Simulation summary

| compound | space group | system | theory | remark | highest zone-center phonon frequency [cm-1] | measured |
|---|---|---|---|---|---|---|
| antiperovskite La3InO | Pm-3m | - | GGA-PBEsol | without LO-TO splitting | 353 | - |
| nickel(II) orthosilicate spinel | - | ε_biax = +3% in the (111) plane, all other strains zero | GGA-PBEsol | without LO-TO splitting | 744 | unstrained Ni2SiO4 (spinel, Fd-3m): highest zone-centre phonon 849 cm⁻¹ (Raman) |
| LaCu2GeSi | I4mm | - | PET-OMat-S (machine-learned potential) | without LO-TO splitting | 315 | - |
| Ge2 In1 Sc1 Se5 | P3m1 | at the lattice parameters of ScGe2BiSe5 | rVV10 | without LO-TO splitting | 250 | - |
| K2ZnGeCl6 | R3 | +3% biaxial strain in the (10-10) plane, other dimensions held | B3LYP | without LO-TO splitting | 330 | - |
| LiCaN | P42/mmc | - | GGA-PBEsol | without LO-TO splitting | 756 | - |
| NiCuIn4 | P4/mmm | at 1.5 GPa | r²SCAN | without LO-TO splitting | 200 | - |
| Sc-Ru-Ni-Al compound ScRuNiAl | F-43m | - | GGA-PBEsol | without LO-TO splitting | 309 | - |
| B3 N2 P1 | C222 | - | r²SCAN | without LO-TO splitting | 1121 | - |
| V-Rh-Ni compound VRh2Ni | P4/mmm | - | SevenNet-l3i5 (machine-learned potential) | without LO-TO splitting | 242 | - |
| ThTeF2 | Pmmn | -2.4% uniaxial strain along [001] | HSE | without LO-TO splitting | 385 | - |
| Zr-Ti-Rh compound ZrTiRh | P4/nmm | - | PET-OMat-S (machine-learned potential) | without LO-TO splitting | 291 | - |
| ordered InAs0.75Sb0.25 | R3m | (0001) plane strained biaxially by -1.5% | r²SCAN | without LO-TO splitting | 223 | - |
| L12 NbIr3 | - | uniaxially strained by +3% along [110] | GGA-PBEsol | without LO-TO splitting | 177 | - |
| titanium copper antimonide (TiCu2Sb) | P4/mmm | - | HISS | without LO-TO splitting | 303 | - |
| C1 Se2 Ta1 V1 | P3m1 | at the lattice parameters of TaNbCSe2 | HSE06+D3(BJ) | without LO-TO splitting | 566 | - |
| strontium bismuth oxide (Sr2Bi2O7) | Imma | - | SevenNet-0 (machine-learned potential) | without LO-TO splitting | 658 | - |
| Zr-Ti-Rh compound Zr2TiRh | P4/mmm | - | HSE | without LO-TO splitting | 238 | - |
| Pb4SSe2Te | P2/m | +1.6% biaxial strain in the (001) plane | GFN1-xTB (tight binding) | without LO-TO splitting | 221 | - |
| Ag3 K1 Na2 P1 Sb1 | R3m | - | GGA-PBEsol | without LO-TO splitting | 318 | - |
| sodium mercury telluride (Na2HgTe) | Fm-3m | - | GGA-PBEsol | without LO-TO splitting | 144 | - |
| white tin (tin) | - | uniaxially strained by +1% along [001] | LDA+SOC | without LO-TO splitting | 136 | unstrained Sn (β-Sn, I41/amd): highest zone-centre phonon 132.5 cm⁻¹ (Γ5 mode, neutron scattering) |
| CsBrF6 (caesium hexafluorobromate) | R-3m | - | DFT-LDA | without LO-TO splitting | 554 | CsBrF6 (R-3): highest zone-centre phonon 562 cm⁻¹ (powder, Raman) |
| LiLa2AuO2Se2 | P-4m2 | +2.4% biaxial strain in the (001) plane, other dimensions held | r²SCAN | without LO-TO splitting | 419 | - |